First-principles data

1. V2Cr2GaSe8 (Imm2), (110) surface, 5.0 Å film: DFT-PBEsol largest on-site spin moment 2.205 μ_B
2. LiNiSO₄F (P1̄): DFT-r2SCAN largest on-site spin moment 1.731 μ_B
3. NaCuF₃ (Pnma), (001) facet, 10.7 Å film: DFT-PBEsol (remark: doubtful: two programs disagree under PBEsol) largest on-site spin moment 0.698 μ_B
4. post-perovskite NaNiF₃: DFT-PBEsol (remark: not the ground state) largest on-site spin moment 1.643 μ_B [observed: NaNiF3 (perovskite, Pnma): ordered moment 2.2 μB (for Ni, neutron diffraction)]
5. AgCN₄H₄ (P1̄), neutral Hᵢ center, 40-atom cell: HSE06+D3(BJ) (remark: doubtful: differences from other cells or methods may come from unequal k-meshes, smearings or other settings) largest on-site spin moment 0.238 μ_B
6. Mn4N (Pm-3m): DFT-HSE06 (remark: doubtful) largest on-site spin moment 4.218 μ_B [observed: ordered moment 0.9 μB (for Mn, face-centre Mn site, antiparallel to corner Mn)]
7. CuAlF₆ (R3̄): DFT-r2SCAN largest on-site spin moment 1.205 μ_B, median of the energy distribution of optical transitions 3.499 eV
8. Ca₂NiO₄ (Fd3̄m): N12 largest on-site spin moment 1.837 μ_B
9. Li₂NiO₃ (C2/m), (010) facet, 12.6 Å film: DFT-HSE06 largest on-site spin moment 1.030 μ_B
10. Nd₂CN₂O₂ (P3̄m1): LDA+U largest on-site spin moment 2.850 μ_B
11. PdNi2RhO6 (R3): DFT-HSE06 (remark: doubtful) largest on-site spin moment 1.659 μ_B
12. NpSeO₅ (P2₁/m), nanosheet, 1 layer: HSE06+D3(BJ) largest on-site spin moment 0.806 μ_B
13. La₂CoPtO₆ (P2₁/c): DFT-r2SCAN largest on-site spin moment 2.550 μ_B [observed: ordered moment 2.8 μB (monoclinic double perovskite, for Co, 12 K, neutron powder diffraction)]
14. inverse trirutile Cr2WO6 (P42/mnm), (100) surface, 4.6 Å film: DFT-HSE06 (remark: not the ground state) largest on-site spin moment 2.471 μ_B
15. MoO2, (111) film, about 8 Å thick, with S for the outermost O: DFT-r2SCAN (remark: doubtful: the cell isn't fully relaxed) largest on-site spin moment 1.817 μ_B
16. Ca₅MnSe₆ (C2/m): DFT-r2SCAN largest on-site spin moment 4.635 μ_B